Computed values

Q: What does DFT (r2SCAN) give for monocalcium aluminate (CaAl2O4) (P2_1/m) (remark: without LO-TO splitting)?
A: The ω_max(Γ) is 759 cm⁻¹.

Q: What does r2SCAN+rVV10 give for alpha-quartz silica (remark: without LO-TO splitting)?
A: The ω_max(Γ) is 1155 cm⁻¹.
Measurements on it find a highest zone-centre phonon of 1157 cm⁻¹ (1.5 K, infrared reflectivity fit).

Task: estimate the DFT (r2SCAN) result for PbMg2Cl6 (P-31m) (remark: without LO-TO splitting).
Answer: ω_max(Γ) 285 cm⁻¹

Q: What does r2SCAN+rVV10 give for stibnite antimony trisulfide (Pnma) (remark: without LO-TO splitting)?
A: The ω_max(Γ) is 343 cm⁻¹.

Task: estimate the DFT (r2SCAN) result for aluminum tetraoxycarbide (Al4CO4) (Cmc2_1) (remark: without LO-TO splitting).
Answer: ω_max(Γ) 919 cm⁻¹